Simulation summary

Compound	Symmetry	System	Functional	Result	experiment
LaGdO3	P3m1	(11-20)-oriented surface, 3.8-Å-thick slab	PBEsol	net magnetization 1.40 μB per atom	-
alpha′-FeCo	-	-	PBE	cell volume per atom 11.5 Å3/atom	volume = 11.66 Å³/atom (diffraction)
B2NP	R3m	(11-20)-oriented surface, 8.7-Å-thick slab	PBEsol	ionization potential (IP) 4.81 eV	-
B1 MgTe	-	(001)-oriented surface, 9.0-Å-thick slab	HSEsol	calculated bandgap energy 1.14 eV	bulk MgTe (F-43m): band gap = 3.6 eV